Calculated properties

crystal	space group	case	method	remark	result	experimental value
orthorhombic WTi	Cmmm	+3% biaxial (010) strain at constant perpendicular cell length	PET-OMAD-S (machine-learned potential)	-	energy relative to the unstrained cell 32.47 meV/atom; mean in-plane stress, positive in tension 10.43 GPa	-
CsTiBr3	P63/mmc	-	DFT (PBE)	-	lattice constant a 7.979 Å; lattice constant c 6.022 Å; density 4.206 g/cm³; mean distance to the nearest neighbour 2.914 Å; shortest distance from Cs to its first shell of neighbours 3.843 Å; longest distance from Cs to its first shell of neighbours 3.990 Å	a = 7.656, c = 6.357 Å (diffraction)
trigonal SrPbSb4O12	P-31m	-	vdW-DF-C09	doubtful	hole mass (harmonic mean over directions) 3.323 m_e	-
hexagonal Al9ZnMnW	P-6m2	-	SevenNet-0 (machine-learned potential)	-	bulk modulus 94 GPa	-
MnZnTiO4	Imma	+1.5% uniaxial strain along [001]	PW91	-	net magnetic moment 0.70 μB/atom	-
monoclinic ordered Ga1.5Al0.5O3	Cm	-1.5% (001) biaxial strain	DFT (PBEsol)	-	longest distance from O to its first shell of neighbours 2.043 Å; strain normal to the (001) plane 1.030 %	-
hexagonal VTaN2	P-6m2	+2% biaxial (0001) strain at constant perpendicular cell length	DFT (PBEsol)	-	density of states within about 0.2 eV of the Fermi level 0.120 states/eV per atom; energy relative to the unstrained cell 18.90 meV/atom; mean in-plane stress, positive in tension 15.33 GPa	-
monoclinic SnCu2S3	-	+2.4% (001) biaxial strain	PBEsol+D3(BJ)	-	energy relative to the unstrained cell 9.098 meV/atom; mean in-plane stress, positive in tension 3.392 GPa	-